Simulation summary

Compound & Space group & System & Functional & Remark & Result & measured \\
\hline
Ti4MgO8 & R-3m & +1% isotropic strain within the (0001) plane & GFN1-xTB (tight binding) & - & volume 10.0 Å³ per atom & - \\
Cs2PtI3F3 & Fmm2 & - & PBEsol & doubtful: the gap is so narrow that the bands may be inverted & hole mass (harmonic mean over directions) 0.413 m_e & - \\
MnTe & P63/mmc & +1.5% isotropic strain within the (11-20) plane & LDA & - & volume 21.9 Å³ per atom & unstrained MnTe (Fm-3m): volume = 26.73 Å³/atom (diffraction) \\
MoReS2Se2 & P-6m2 & +1.5% uniaxial strain along [11-20], other dimensions held & optB88-vdW & - & density of states within about 0.2 eV of the Fermi level 0.556 states/eV per atom; energy relative to the unstrained cell 2.370 meV/atom; uniaxial stress, positive in tension 2.022 GPa & - \\
α-cristobalite SiO2 & P41212 & +0.75% biaxial strain in the (001) plane & PBEsol & - & static permittivity 4.0 & unstrained SiO2 (cristobalite, P41212): static permittivity = 3.81 (ceramic, microwave frequency) \\
Cu2O & Pn-3m & - & r2SCAN & - & hole mass (harmonic mean over directions) 0.437 m_e; shear modulus (Hill average) 8.64 GPa; Young's modulus (Hill average) 25.36 GPa; elastic constant C11 145.9 GPa; elastic constant C12 122.0 GPa & hole mass = 0.58 m_e (cyclotron resonance), shear modulus = 10.35 GPa (cuprite), Young's modulus = 30.12 GPa (cuprite), C11 = 121 GPa, C12 = 100.3 GPa (pulse-echo) \\
HfZrSe4 & Pc & -2% biaxial strain in the (010) plane & PBE & - & longest distance from Zr to its first shell of neighbours 2.833 Å; strain normal to the (010) plane 1.349 % & - \\
Sn2CuCo & P-6m2 & uniaxially strained by -3% along [11-20] & PET-MAD-S 1.6 (machine-learned potential) & - & volume 17.5 Å³ per atom & - \\
AlAs & - & - & LDA & - & calculated band gap 1.31 eV & band gap = 2.16 eV \\
TaW2CN2 & P-6m2 & - & PBE & - & volume 10.6 Å³ per atom & - \\
Ge2Bi2Se5 & Cm & - & r2SCAN & - & mean electron mass 0.17 electron masses & - \\
Ga5InP6 & P3m1 & - & PBEsol & - & lowest optical phonon at the zone centre (negative if imaginary) 40.57 cm⁻¹ & - \\
Hf2ZrS4Se2 & P3m1 & -0.5% isotropic strain within the (0001) plane & PET-MAD-S 1.6+D3(BJ) (machine-learned potential) & - & volume 23.2 Å³ per atom & - \\
Ta2O5 & Pmmn & - & PBEsol & - & mean electron mass 0.41 electron masses & - \\
InBN2 & P3m1 & - & PBE & - & lowest optical phonon at the zone centre (negative if imaginary) 137.2 cm⁻¹ & - \\
Na3AlP2 & C2/c & - & r2SCAN & - & shortest distance from Al to its first shell of neighbours 2.409 Å; longest distance from Al to its first shell of neighbours 2.409 Å & - \\
Zn3HgS4 & P3m1 & +2.25% [1-100]/[11-20] shear strain & WC & - & mean electron mass 0.13 electron masses & - \\
Hf5CN4 & R-3m & - & PBEsol & doubtful: it includes the strain energy of another functional's geometry & energy of formation -1.78 eV per atom & - \\
NiCoTiSi3 & R3m & +1% isotropic strain within the (0001) plane & PBE & - & volume 14.0 Å³ per atom & - \\
AlScN2 & C2/m & -0.8% isotropic strain within the (010) plane & PBE & - & volume 10.0 Å³ per atom & - \\
Sn2SSe & - & sheet, +3.2% uniaxial strain in its plane, at right angles to a shortest lattice vector & LAK & - & ionization potential 4.50 eV & - \\
ZnH2O2 & - & nanosheet & rSCAN & - & ionization potential 4.09 eV & - \\
WSiC2 & P3m1 & +3% shear strain between [1-100] and [0001] & PBE & - & density of states within about 0.2 eV of the Fermi level 0.328 states/eV per atom & - \\
PbCa2F6 & P-3m1 & - & PBE & - & lattice constant a 4.017 Å; lattice constant c 9.840 Å; density 4.846 g/cm³; mean distance to the nearest neighbour 2.387 Å & - \\